Simulation summary

Formula & Symmetry & System & Theory & Remark & Result \\
\hline
Y7Ir16O45(BO3) & P31m & - & r2SCAN meta-GGA & - & incompressibility 145 GPa \\
Rh5La6 & Pnnm & (210)-oriented surface & r2SCAN meta-GGA & - & surface energy γ 1.0 J/m2 \\
CdMg2S3 & Fdd2 & (100)-oriented surface & r2SCAN meta-GGA & - & surface energy γ 0.6 J/m2 \\
Ni3La4O12 & C2/m & - & r2SCAN meta-GGA & - & calculated electronic band gap 1.0 eV \\
In3Ca & Pm-3m & hydrogen at an interstitial site & MS2 & - & change in total magnetization of the cell upon insertion of one H atom 0.00 Bohr magnetons \\
Sc4Zr9S24 & P-3m1 & - & r2SCAN+rVV10 & - & incompressibility 53 GPa \\
Cd15Na2Si8O32 & P-1 & neutral cadmium monovacancy & r2SCAN meta-GGA & unsure & M_tot(with vacancy) − M_tot(pristine) 0.00 Bohr magnetons \\
GaMoW2 & P4/nmm & - & r2SCAN meta-GGA & - & elastic shear modulus 110 GPa; elastic modulus 287 GPa \\
ZnCl2 & P-3m1 & - & r2SCAN meta-GGA & - & calculated electronic band gap 5.0 eV \\
ThRaSbS & P4/nmm & - & r2SCAN+rVV10 & - & mass density 7.65 g cm⁻³; decomposition energy (negative if stable) 52 meV per atom; E_coh per atom 5.11 eV/atom; DOS(EF) 0.36 per eV per atom \\
CaZnC2O6 & P-4n2 & - & an estimate of Ce³⁺'s light (PBEsol ΔSCF and a learned potential's force constants) & - & Ce(III) luminescence Stokes shift (est.) 0.18 eV; estimated PL linewidth of each Ce(III) doublet component at room temperature 186 meV \\
LaNaOTe & P4/nmm & - & HSE06 hybrid DFT & - & calculated smallest direct gap 3.25 eV; calculated energy gap including spin-orbit interaction 2.64 eV \\